Simulation summary

Calculations on GaGdPd [P-62m] with GGA-PBEsol (remark: without LO-TO splitting) yield a top zone-centre optical mode of 188 cm-1. Calculations on GeI6Pb2 [R-3m] with r²SCAN+rVV10 (remark: without LO-TO splitting) yield a top zone-centre optical mode of 164 cm-1. With SevenNet-0 (machine-learned potential), we obtain for Cs2RhI5 [P4/mmm] (remark: without LO-TO splitting) a top zone-centre optical mode of 151 cm-1. Calculations on Mo6Ta [I4/mmm] with EAM (force field) (remark: without LO-TO splitting) yield a top zone-centre optical mode of 241 cm-1. Calculations on AlSiY2 [Amm2] with GGA-PBEsol (remark: without LO-TO splitting) yield a top zone-centre optical mode of 358 cm-1. With Stillinger-Weber (force field), we obtain for CdS2Te2Zn3 [R3m] (remark: without LO-TO splitting) a top zone-centre optical mode of 435 cm-1. With rVV10, we obtain for GeIr3 [Pm-3m] (remark: without LO-TO splitting) a top zone-centre optical mode of 178 cm-1. With HSE, we obtain for NbVB6 [Cm] (remark: without LO-TO splitting) a top zone-centre optical mode of 871 cm-1. Calculations on CuHSe [Ama2] with PET-OMAD-S (machine-learned potential) (remark: without LO-TO splitting) yield a top zone-centre optical mode of 2023 cm-1. Calculations on Al6Ba4O12Se [I-43m] with MACE-MPA-0 (machine-learned potential) (remark: without LO-TO splitting) yield a top zone-centre optical mode of 892 cm-1. With SevenNet-l3i5 (machine-learned potential), we obtain for Al6BP8Sc [P3m1] (remark: without LO-TO splitting) a top zone-centre optical mode of 710 cm-1. With SevenNet-0 (machine-learned potential), we obtain for GeSnV6 [Pm-3] (remark: without LO-TO splitting) a top zone-centre optical mode of 224 cm-1. With GGA-PBEsol, we obtain for Tl2SiS3 [C2/m] (remark: without LO-TO splitting) a top zone-centre optical mode of 552 cm-1. Calculations on AgLi2P [Cmcm] with PET-OMAD-S (machine-learned potential) (remark: without LO-TO splitting) yield a top zone-centre optical mode of 415 cm-1. With r²SCAN, we obtain for Co3NbV2 [P4/mmm] (remark: doubtful: it relaxed to a cell whose proportions differ from the given one's by over 8%; without LO-TO splitting) a top zone-centre optical mode of 297 cm-1. Calculations on MnGe4Se5 [I4] with r²SCAN (remark: not the ground state; without LO-TO splitting) yield a top zone-centre optical mode of 170 cm-1. Calculations on Ge5CdSe4Te2 [Pmm2] with PET-OMAD-S (machine-learned potential) (remark: without LO-TO splitting) yield a top zone-centre optical mode of 144 cm-1. Calculations on C2GaInLa2O2 [P3m1] with r²SCAN (remark: without LO-TO splitting) yield a top zone-centre optical mode of 600 cm-1. Calculations on Hf2CrPt [P4/mmm] with GGA-PBEsol (remark: without LO-TO splitting) yield a top zone-centre optical mode of 226 cm-1. Experimentally, CO2 (alpha-CO2 (cubic), Pa-3) has a highest zone-centre phonon of 2344 cm⁻¹ (film, 65 K, infrared transmission spectroscopy). With rVV10, we obtain for CO2 [Pbcn] (at 2 GPa) (remark: without LO-TO splitting) a top zone-centre optical mode of 2317 cm-1. Calculations on C8H10N2O3 [Cc] (at 4 GPa) with r²SCAN+D3(BJ) (remark: without LO-TO splitting) yield a top zone-centre optical mode of 3322 cm-1. With MACE-MPA-0 (machine-learned potential), we obtain for Co3Fe7 [P3m1] (remark: without LO-TO splitting) a top zone-centre optical mode of 192 cm-1. Calculations on Ca5Ga4Ge [P4/mmm] with PET-OMat-S (machine-learned potential) (remark: doubtful: it relaxed to a cell whose proportions differ from the given one's by over 8%; without LO-TO splitting) yield a top zone-centre optical mode of 180 cm-1. Calculations on C23H25NO4 [P-1] with PET-MAD-S 1.6+D3(BJ) (machine-learned potential) (remark: without LO-TO splitting) yield a top zone-centre optical mode of 3265 cm-1.